DFT results

gold chromium fluoride (AuCrF4) [P2_1/m] by PBE+U → formation energy -2.07 eV/atom
tungsten hafnium oxide (WHfO4) [I-4m2], 5 GPa by PW91 → density of states within about 0.2 eV of the Fermi energy 0.366 states/eV per atom
CuV2S4 [Fd-3m] by DFT-PBEsol → magnetic moment 0.40 μB per atom
calcium tantalum oxide (CaTaO3) [Pm-3m], in the SrTaO3 lattice by DFT-r2SCAN → density of states within about 0.2 eV of the Fermi energy 0.240 states/eV per atom
Ba2TiSnO6 [Pmm2], +1% biaxial strain in the (001) plane by CHGNet 0.3.0+D3(BJ) (machine-learned potential) → average volume per atom 13.9 A^3/atom
CaF2HgI2 [R-3m] by PBE0@PBE → theoretical E_g^dir 4.748 eV
CMoNTi [P3m1], -0.5% uniaxial deformation along [1-100] by DFT-r2SCAN → density of states within about 0.2 eV of the Fermi energy 0.342 states/eV per atom
indium gallium aluminum nitride (InGa3Al2N6) [Pm], -1% uniaxial deformation along [010] by HSE06@PBE → theoretical E_gap 2.64 eV
ordered Al0.5Ga0.5N [P3m1] by DFT-r2SCAN → direction-averaged hole mass m_h (harmonic mean) 0.690 mₑ
NbS2Se2Ta, 2D slab, -2% uniaxial strain along the shortest lattice vector by DFT-PBE → density of states within about 0.2 eV of the Fermi energy 0.522 states/eV per atom
hcp In by DFT-PBEsol → average volume per atom 25.8 A^3/atom; vs measured: In (I4/mmm): volume = 25.49 Å³/atom (diffraction)
B2 RuSc [Pm-3m] by PBE+SOC → density of states within about 0.2 eV of the Fermi energy 0.905 states/eV per atom, mean magnitude of the group velocity on the Fermi surface 5.125 10⁵ m/s
tetragonal P2Zn3 by PET-OMAD-S+D3(BJ) (machine-learned potential) → average volume per atom 17.3 A^3/atom; vs measured: volume = 18.59 Å³/atom (diffraction)
zirconium tin sulfide (ZrSnS4), 2D slab, uniaxial strain ε_yy = -1%, y in-plane and ⊥ shortest lattice vector by DFT-PBE → a 3.687 angstrom, lattice constant b 6.412 angstrom, nearest-neighbor distance averaged over all atoms 2.573 angstrom, vertical distance between the top and bottom atoms 2.946 angstrom, shortest S–neighbor distance in the first coordination shell 2.569 angstrom, longest S bond length in the first coordination shell 2.637 angstrom
GaInSSe [R3m], -1.6% (0001) biaxial strain by r2SCAN+rVV10 → theoretical E_g^dir 1.511 eV
AgAu2CuNa12O8 [Amm2], -1% (001) biaxial strain by HSEsol → theoretical E_gap 2.96 eV
cesium lead tin iodide (CsPbSnI5) [Fmmm] by revPBE+D3(BJ) → theoretical E_gap 1.63 eV
S2SeZn3 [P3m1], +1.2% (11-20) biaxial strain by PBE+D3(BJ) → average volume per atom 21.0 A^3/atom
cadmium indium gallium oxide (Cd2InGaO5) [P6_3/mmc] by HSE06@PBE → theoretical E_gap 1.64 eV
silver copper chloride (AgCuCl2) [P3m1], in the AgCuBr2 lattice by GFN1-xTB (tight binding) (remark: without LO-TO splitting) → ω_max(Γ) 206 cm-1
sulvanite Cu3NbSe4 by DFT-PBE → a 5.728 angstrom, ρ 5.296 g/cc, nearest-neighbor distance averaged over all atoms 2.465 angstrom; vs measured: a = 5.654 Å (powder)
Ni2Co5Pt3 intermetallic [P3m1] by PW91 (remark: doubtful: it includes the strain energy of another functional's geometry) → formation energy 0.07 eV/atom
wurtzite TeZn [P6_3mc], +2.4% (0001) biaxial strain by DFT-HSE06 → theoretical E_gap 1.62 eV; vs measured: TeZn (P63mc): band gap = 2.3 eV (nanostructure, micro-photoluminescence of single nanowires at room temperature)
ordered ZnSe0.5Te0.5 [P3m1] by DFT-PBE → Debye temperature (elastic) 213.9 K